Computed values

ZnRuPBi (R3m) by PBE -> atomic volume 20.1 Å^3/atom
BAlAs$_2$ (P3m1) by r2SCAN -> atomic volume 18.3 Å^3/atom
Ge$_8$Si$_7$C (Cm) by LDA -> atomic volume 19.5 Å^3/atom
Mn$_2$AuAl (Pmmm) by PET-OMat-S (machine-learned potential) -> atomic volume 14.8 Å^3/atom
In$_4$Al$_2$B$_2$Sb$_3$As$_5$ (Pm) by LDA -> atomic volume 24.0 Å^3/atom
BaZnO$_2$ (P3m1), P = 0.5 GPa by PBE -> atomic volume 19.0 Å^3/atom; vs experiment: BaZnO2 (P3121) at ambient pressure: volume 17.00 Å³/atom (diffraction)
SnSeTe (P3m1), at 2 GPa by PBE+D3(BJ) -> atomic volume 26.1 Å^3/atom
ScAgC$_2$ (P4/nmm), P = 6 GPa by LDA -> atomic volume 11.7 Å^3/atom
Ag2TaNbS6 (P4/m), at 6 GPa by PET-OMAD-S (machine-learned potential) -> atomic volume 18.5 Å^3/atom
InTaO$_4$ (P$\bar{4}$m2) by PBEsol -> atomic volume 11.2 Å^3/atom; vs experiment: InTaO4 (P2/c): volume 11.98 Å³/atom (diffraction)
Ga$_2$CS (R3m), uniaxial [0001] strain of -1% by PBEsol -> atomic volume 16.1 Å^3/atom
Hg4ZnSeTe4 (I-4) by r2SCAN -> atomic volume 32.8 Å^3/atom
Pb3C2Ge (P3m1) by PBE -> atomic volume 23.6 Å^3/atom
ZrI4 (P-43m) by rev-vdW-DF2 -> atomic volume 46.4 Å^3/atom
In$_3$NAs$_2$ (Imm2), (001) biaxial strain, ε = +3% by PET-OMAD-S+D3(BJ) (machine-learned potential) -> atomic volume 23.0 Å^3/atom
MgCd2ZnSe4 (Cm) by PBEsol -> atomic volume 26.3 Å^3/atom